## Tl4SnSe2S2 (space group P-1)
r²SCAN+rVV10 results
density: 7.16 g/cm³
energy above competing phases: 9 meV/atom
cohesive energy: 3.20 eV/atom

## lithium chromium rhenium oxide Li4Cr2ReO7 (space group P1, triclinic)
r²SCAN+rVV10 results
formation energy: -2.20 eV per atom

## lutetium yttrium fluoride LuYF6 (space group P-6m2, hexagonal)
DFT (r2SCAN) results
formation energy: -4.36 eV per atom

## cesium nickel chloride CsNiCl3 (space group P6_3/mmc, hexagonal)
hybrid DFT (HSE06) results
volume: 27.9 Å³ per atom
experimental value: volume = 25.93 Å³/atom (100 K, diffraction)

## NbRbB2O6 (space group Pmn2_1, orthorhombic)
r²SCAN+rVV10 results
magnetic moment: 0.00 μB per atom

## sodium cobalt fluoride NaCoF4 (space group P2_1/c, monoclinic)
DFT (r2SCAN) results
largest atomic moment: 3.01 μB
magnetisation: 0.00 T
lead of parallel spins over the best other order: -82 meV per magnetic atom

## orthorhombic SnTi3, no spin
DFT (PBE) results
density: 6.04 g/cm³
cohesive energy: 5.05 eV/atom
states at Fermi level: 0.94 per eV per atom
experimental value: SnTi3 (P63/mmc): density = 6 g/cm³

## KInSn2 intermetallic (space group P2_12_12_1, orthorhombic)
DFT (r2SCAN) results
formation energy: -0.28 eV per atom